Computed values

## Ti<sub>3</sub>GeO (space group No. 221)
SevenNet-0 (machine-learned potential) results
cell volume per atom: 13.3 Å³ per atom

## InBPAs (space group No. 160)
PET-OMAD-S (machine-learned potential) results
elastic stiffness coefficient c<sub>11</sub>: 155.0 GPa
elastic stiffness coefficient c<sub>12</sub>: 63.56 GPa
elastic stiffness coefficient c<sub>13</sub>: 20.94 GPa
elastic stiffness coefficient c<sub>33</sub>: 67.60 GPa
elastic stiffness coefficient c<sub>44</sub>: -28.93 GPa

## Nb3HfO8 (space group Pmmm), on the lattice of Nb3VO8
rSCAN results
DOS within ~0.4 eV of E<sub>F</sub>: 0.431 states/eV per atom

## Pb<sub>5</sub>SnSe<sub>6</sub> (space group No. 164), +3% uniaxial strain along [0001], other dimensions held
hybrid DFT (HSE06) results
theoretical bandgap energy: 0.51 eV

## Ti<sub>4</sub>Ir<sub>3</sub> (space group No. 148)
DFT (PBEsol) results
D<sub>calc</sub>: 12.48 g/cm³
mean distance to the closest neighbouring atom: 2.655 Å
cell parameter a: 11.53 Å
cell parameter along the c axis: 5.332 Å
⟨d⟩ from the Ir site to its 14 NNs: 2.845 Å

## tetradymite-type Sb2SeTe2 (space group R-3m)
DFT (LDA) results
formation energy from the elements: -0.18 eV/atom

## Li7Au2 (space group P-31m)
rMS-RPBEl results
remark: doubtful: it includes the strain energy of another functional's geometry
formation energy from the elements: -0.26 eV/atom

## Co<sub>3</sub>Pd<sub>2</sub> (space group No. 164)
DFT (PBEsol) results
D<sub>calc</sub>: 10.59 g/cm³
mean distance to the closest neighbouring atom: 2.483 Å
cell parameter a: 2.599 Å
cell parameter along the c axis: 20.89 Å
⟨d⟩ from the Pd site to its 12 NNs: 2.678 Å

## SrLaZn<sub>2</sub>Si<sub>2</sub> (space group No. 51)
r2SCAN+rVV10 results
DOS within ~0.4 eV of E<sub>F</sub>: 0.466 states/eV per atom

## CoCr<sub>2</sub>Se<sub>4</sub> (space group No. 12), -1.5% biaxial strain in the (001) plane
hybrid DFT (HSE06) results
theoretical bandgap energy: 0.00 eV

## M'-LuTaO<sub>4</sub> (space group No. 13)
HSE06+BSE results
remark: doubtful
E<sub>b</sub> (lowest direct exciton): 1.273 eV
energy of the first bright exciton: 5.249 eV
photon energy at which the absorption coefficient reaches 10 μm⁻¹: 5.170 eV
R(589 nm): 13.00 %
RI at 589 nm: 2.127

## Li<sub>3</sub>NbO<sub>4</sub> (space group No. 121)
DFT (r2SCAN) results
D<sub>calc</sub>: 3.260 g/cm³
mean distance to the closest neighbouring atom: 1.900 Å
cell parameter a: 4.509 Å
cell parameter along the c axis: 8.907 Å
⟨d⟩ from the Li site to its 4 NNs: 1.976 Å

## AuAg (space group No. 166)
DFT (PBEsol) results
cell volume per atom: 16.8 Å³ per atom

## As<sub>2</sub>Se<sub>3</sub> (space group No. 12)
PET-OMAD-S+D3(BJ) (machine-learned potential) results
cell volume per atom: 21.3 Å³ per atom
experimental value: volume = 23.13 Å³/atom (diffraction)

## LiNbRhIn (space group No. 216)
MACE-MPA-0 (machine-learned potential) results
cell volume per atom: 15.9 Å³ per atom

## TiPtNi<sub>2</sub>Al<sub>4</sub> (space group No. 160)
EAM (force field) results
cell volume per atom: 14.8 Å³ per atom

## CuSbF<sub>6</sub> (space group No. 148)
DFT (PBEsol) results
cell volume per atom: 16.2 Å³ per atom

## Zn3Hg2SeTe4 (space group R3m)
DFT (r2SCAN) results
cell volume per atom: 30.1 Å³ per atom

## Ba<sub>3</sub>Au<sub>2</sub>Zn<sub>2</sub>P<sub>4</sub> (space group No. 164), at 4 GPa
v2-sregTM results
DOS within ~0.4 eV of E<sub>F</sub>: 0.185 states/eV per atom

## InCdTiCl<sub>6</sub> (space group No. 149)
DFT (PBEsol) results
cell parameter a: 6.597 Å
D<sub>calc</sub>: 3.301 g/cm³
mean distance to the closest neighbouring atom: 2.505 Å

## TmInTe<sub>2</sub> (space group No. 166)
HSEsol results
theoretical bandgap energy: 0.00 eV

## γ-MnS (space group No. 186), at 1.5 GPa
WC results
remark: not the ground state
DOS within ~0.2 eV of E<sub>F</sub>: 0.612 states/eV per atom
average Fermi velocity: 2.104 10⁵ m/s
spin polarisation of the electronic states near the Fermi level: -42.18 %

## Sr2HfTiO6 (space group P4/mmm), at 7.5 GPa
DFT (r2SCAN) results
cell volume per atom: 12.5 Å³ per atom

## Ge<sub>3</sub>Si<sub>2</sub>C (space group No. 8), +2% biaxial strain in the (001) plane
DFT (r2SCAN) results
cell volume per atom: 18.1 Å³ per atom